Computed values

NaAgLiSb (space group P63mc), +1% biaxial strain in the (0001) plane; WC (remark: without LO-TO splitting); top zone-centre optical mode: 330 1/cm
ordered Ga0.5Al0.5BSb2 (space group Pmm2, #25), +3% (001) biaxial strain; DFT-HSE06; cell volume per atom: 24.1 Å³ per atom
ordered Ga0.5Al0.5BN2 (space group Amm2, #38); DFT-PBEsol; hole conductivity effective mass (directional harmonic mean): 0.619 mₑ; GH: 178.4 GPa; polycrystalline Young's modulus (Hill): 437.4 GPa; VRH Poisson's ratio: 0.226; empirically estimated Vickers hardness: 26.93 GPa
ordered Rb0.5Na0.5ZnAs (space group P4mm, #99); PBE0-1/3; calculated bandgap energy: 1.82 eV
AgCuHgS4Sn (space group I-4, #82); PBE0; cell volume per atom: 23.1 Å³ per atom
zincblende boron monophosphide (space group F-43m, #216), [110] axis strained uniaxially by +2%; PBE0; calculated minimum direct energy gap: 4.805 eV; strain energy: 5.505 meV per atom; axial stress under uniaxial loading (tensile positive): 7.750 GPa; vs experiment: BP (F-43m): smallest direct gap = 4.25 eV (film, photo- and electroreflectance)
beryllium zinc sulfide (BeZn5S6) (space group P3m1, #156); DFT-PBEsol (remark: without LO-TO splitting); top zone-centre optical mode: 585 1/cm
intermetallic HfAg2 (space group P6/mmm, #191), with the lattice vectors of HfCu2; DFT-PBEsol; in-plane ρλ product: 12.67 10⁻¹⁶ Ω m²; ρ0 × λ (∥ c): 7.296 10⁻¹⁶ Ω m²
AlS (space group R-3m); r²SCAN+rVV10 (remark: without LO-TO splitting); top zone-centre optical mode: 502 1/cm
ordered In0.6Ga0.2Al0.2N (space group R3m, #160); DFT-PBEsol (remark: without LO-TO splitting); top zone-centre optical mode: 759 1/cm
Ag2GeMoN4 (space group I-4, #82); r²SCAN+rVV10; formation energy from the elements: 0.06 eV per atom
intermetallic NbGa (space group Cmcm, #63); DFT-PBEsol; D(E) averaged from about 0.2 eV below to about 0.2 eV above EF: 0.269 states/eV per atom; Fermi velocity averaged over the Fermi surface: 4.299 10⁵ m/s; GH: 81.15 GPa; polycrystalline Young's modulus (Hill): 210.2 GPa; VRH Poisson's ratio: 0.295; longitudinal wave velocity of the polycrystalline aggregate: 5.781 km s⁻¹
wurtzite indium mononitride (space group P63mc, #186); PET-MAD-S 1.6 (machine-learned potential); lowest zone-centre optic mode frequency (negative when imaginary): 87.07 1/cm
HPbSeCl (space group C2/m), +1.5% biaxial strain in the (001) plane; rVV10 (remark: without LO-TO splitting); top zone-centre optical mode: 2258 1/cm
copper zinc germanide (CuZnGe) (space group F-43m, #216); DFT-PBEsol; formation energy from the elements: 0.00 eV per atom
AlBN2 (space group Cm, #8); DSH; calculated bandgap energy: 4.91 eV